Computed values

TPSS run on L12 Fe3Pt in Pm-3m, +2% uniaxial strain along [001], other dimensions held finished: net spin moment = 2.12 Bohr magnetons per atom [observed: unstrained Fe0.75Pt0.25 (alloy, Fm-3m): saturation moment per atom = 2.27 μB (experiment)]
DFT-PBEsol run on orthorhombic Li₃Mg₃Ag₂ in Amm2, biaxially strained by -1% in the (001) plane finished: V/N = 17.8 Å³ per atom
PBE+D3(BJ) run on monoclinic ordered MoSe₁.₇₅Te₀.₂₅ in Pm, biaxially strained by +4.5% in the (001) plane finished: energy relative to the unstrained structure = 48.21 meV atom⁻¹, average in-plane normal stress (+ tensile, − compressive) = 8.086 GPa
GFN1-xTB (tight binding) run on hexagonal ordered W₀.₅Mo₀.₅Se₂ in P6̄m2, biaxially strained by +2.4% in the (0001) plane finished: energy relative to the unstrained structure = 11.94 meV atom⁻¹, average in-plane normal stress (+ tensile, − compressive) = 3.944 GPa
GFN1-xTB (tight binding) run on trigonal ordered MoS₀.₅Se₁.₅ in P3̄m1, P3̄m1 ordering, 20% unlike pairs (remark: doubtful: it relaxed to a cell whose proportions differ from the given one's by over 8%) finished: V/N = 19.6 Å³ per atom
RPBE run on BaSrZrSnO6 in F-43m finished: theoretical band gap = 4.41 eV
hybrid DFT (HSE06) run on monoclinic MnNiP₂S₆ in C2, biaxially strained by +2.4% in the (001) plane finished: theoretical band gap = 2.35 eV
SevenNet-l3i5 (machine-learned potential) run on LuYAl2O6 in Pmma, Pmma order with 67% unlike pairs finished: formation energy = -3.30 eV atom⁻¹